{"formula": "Ni₃Sb₂", "sg": "Ibam", "case": "(001) in-plane biaxial strain of +2%", "xc": "r2SCAN+SOC", "D(E) averaged from about 0.2 eV below to about 0.2 eV above EF [states/eV per atom]": 0.434}
{"formula": "HgCdSSe", "sg": "Cm", "xc": "SevenNet-l3i5 (machine-learned potential)", "VRH shear modulus G [GPa]": 13.66, "E_Hill [GPa]": 37.43, "Poisson's ratio (Voigt–Reuss–Hill average)": 0.369, "aggregate compressional wave velocity VP [km s⁻¹]": 3.270, "vt (polycrystal) [km s⁻¹]": 1.487, "θD^el [K]": 163.4}
{"formula": "manganese niobate", "sg": "P4₂/mnm", "case": "with the lattice vectors of CuNb₂O₆", "xc": "evGW0@r2SCAN", "theoretical bandgap [eV]": 1.86}
{"formula": "α-PbO2-type SnO2", "sg": "Pbcn", "case": "-2.4% uniaxial strain along [001]", "xc": "LAK", "optical absorption threshold at 10 per micron [eV]": 4.632, "optical reflectance for 589 nm light [%]": 10.39, "589 nm refractive index": 1.952, "k (589 nm)": 0.000, "193 nm refractive index": 2.168, "k (193 nm)": 0.415, "measured": "unstrained SnO2 (P42/mnm): refractive index = 2 (at 589 nm)"}
{"formula": "W₄Ru₅Ag", "sg": "C2/m", "case": "with the lattice vectors of Nb₄Ru₅Ag", "xc": "DFT (r2SCAN)", "⟨dNN⟩ [Å]": 2.632, "average W-site bond length (first coordination sphere) [Å]": 2.881}
{"formula": "La₄BiSbSe₂", "sg": "P2/m", "xc": "DFT (PBEsol)", "remark": "without LO-TO splitting", "highest-frequency Γ mode without LO–TO splitting [cm⁻¹]": 160}
{"formula": "Ga₂Se₂Te", "sg": "I4₁md", "case": "(100) in-plane biaxial strain of -0.5%", "xc": "DD-PBE0", "theoretical bandgap [eV]": 2.60}
{"formula": "MnCo4Pd", "sg": "P3m1", "xc": "SCAN+rVV10", "remark": "doubtful: it includes the strain energy of another functional's geometry", "enthalpy of formation [eV per atom]": 0.12}
{"formula": "Hf₄TiS₅Se₅", "sg": "P3m1", "case": "(0001) in-plane biaxial strain of +2%", "xc": "rVV10", "elastic strain energy [meV atom⁻¹]": 8.104, "avg. in-plane stress (+ = tension) [GPa]": 2.669}
{"formula": "NaV2S2O", "sg": "P4/mmm", "xc": "hybrid DFT (HSE06)", "D(E) averaged from about 0.4 eV below to about 0.4 eV above EF [states/eV per atom]": 0.139, "highest spin moment of any atom [μB]": 1.807}
{"formula": "Ti₃TaCo₄Si₄", "sg": "Pmm2", "xc": "DFT (PBEsol)", "calculated density [g/cm³]": 7.325, "⟨dNN⟩ [Å]": 2.495, "unit-cell edge length a [Å]": 3.350, "length of lattice vector b [Å]": 3.738, "unit-cell parameter c [Å]": 12.18, "average Si-site bond length (12 nearest neighbors) [Å]": 2.662}
{"formula": "Ti₃MoRu₂", "sg": "P4/mmm", "xc": "GAM", "remark": "without LO-TO splitting", "highest-frequency Γ mode without LO–TO splitting [cm⁻¹]": 348}
{"formula": "ScMo₅", "sg": "C2/m", "xc": "hybrid DFT (HSE06)", "enthalpy of formation [eV per atom]": 0.07}
{"formula": "Tl₃WO₃F₃", "sg": "R3", "xc": "DFT (PBEsol)", "remark": "doubtful", "harmonic mean of the directional hole effective masses [m_0]": 3.345}
{"formula": "C₅H₆O₂", "sg": "P2₁/c", "xc": "HSE06+D3(BJ)", "remark": "doubtful: the cell isn't fully relaxed; without LO-TO splitting", "highest-frequency Γ mode without LO–TO splitting [cm⁻¹]": 3329}
{"formula": "Zr3NiO", "sg": "Cmcm", "case": "-1% biaxial strain in the (001) plane", "xc": "PET-MAD-S 1.6 (machine-learned potential)", "cell volume per atom [Å^3/atom]": 15.9}
{"formula": "Ni₉AuSn₂", "sg": "P3̄m1", "xc": "SG4", "cell volume per atom [Å^3/atom]": 12.4}
{"formula": "SnMg2F6", "sg": "P-62m", "xc": "DFT (r2SCAN)", "calculated density [g/cm³]": 3.848, "⟨dNN⟩ [Å]": 2.046, "unit-cell edge length a [Å]": 5.087, "unit-cell parameter c [Å]": 5.417, "average Mg-site bond length (6 nearest neighbors) [Å]": 1.994}
{"formula": "cobalt(III) chloride", "sg": "P3̄1m", "xc": "hybrid DFT (HSE06)", "optical absorption threshold at 10 per micron [eV]": 3.303, "optical reflectance for 589 nm light [%]": 16.50, "589 nm refractive index": 2.368, "k (589 nm)": 0.000, "193 nm refractive index": 1.306, "k (193 nm)": 0.800}
{"formula": "Cu₂InAlS₂Se₂", "sg": "P1", "xc": "hybrid DFT (HSE06)", "cell volume per atom [Å^3/atom]": 21.6}
{"formula": "C₃H₆N₈O₆", "sg": "P1̄", "case": "under an applied pressure of 2 GPa", "xc": "rVV10", "remark": "doubtful: the cell isn't fully relaxed", "cell volume per atom [Å^3/atom]": 8.9, "measured": "C3H6N8O6 (P-1) at ambient pressure: volume = 10.13 Å³/atom (298 K, diffraction)"}
{"formula": "Pb3SSeTe", "sg": "P3m1", "xc": "WC", "enthalpy of formation [eV per atom]": -0.54}
{"formula": "CrB-type manganese monoboride", "xc": "PBEsol+DMFT", "largest persistent d-electron local moment in the paramagnet [μB]": 1.070, "maximum short-time (τ = 0) d-shell moment [μB]": 2.148, "quasiparticle mass renormalisation": 2.630}
{"formula": "Pd₂CuSn", "sg": "P4/mmm", "case": "under an applied pressure of 2 GPa", "xc": "DFT (r2SCAN)", "lowest optical phonon frequency at Γ (imaginary shown as negative) [cm⁻¹]": 98.16}
{"formula": "Ti₂STe₃", "sg": "Pm", "xc": "r2SCAN+rVV10", "D(E) averaged from about 0.2 eV below to about 0.2 eV above EF [states/eV per atom]": 0.340}
{"formula": "Mg₄CdHgS₆", "sg": "P2/m", "xc": "optB88-vdW", "harmonic mean of the directional hole effective masses [m_0]": 0.666}
{"formula": "magnesium acetylide", "sg": "P4₂/mnm", "xc": "rSCAN", "effective mass of electrons [m_0]": 0.43}
{"formula": "Fe₃PtNi₁₂", "sg": "P4/mmm", "xc": "DFT (PBEsol)", "enthalpy of formation [eV per atom]": -0.07}
{"formula": "Sr₂IrRhZn₄", "sg": "Amm2", "case": "[001], [100] shear strain component = +1.12%", "xc": "hybrid DFT (HSE06)", "D(E) averaged from about 0.2 eV below to about 0.2 eV above EF [states/eV per atom]": 0.430, "elastic strain energy [meV atom⁻¹]": 0.122, "shearing stress [GPa]": 0.167}
{"formula": "Zr₂W₂N₃", "sg": "C2/m", "case": "+1.6% strain applied along the [100] axis", "xc": "PET-OMat-S (machine-learned potential)", "elastic strain energy [meV atom⁻¹]": 2.662, "uniaxial tensile stress (negative in compression) [GPa]": 4.283}
{"formula": "silver aluminum sulfide", "sg": "Ama2", "xc": "DFT (PBEsol)", "cell volume per atom [Å^3/atom]": 20.8, "measured": "AgAlS2 (P3m1): volume = 18.14 Å³/atom (diffraction)"}
{"formula": "Sr₂CuN₂O₈", "sg": "C2/m", "xc": "DFT (r2SCAN)", "remark": "doubtful: two programs disagree under PBEsol", "magnetic moment [Bohr magnetons per atom]": 0.08}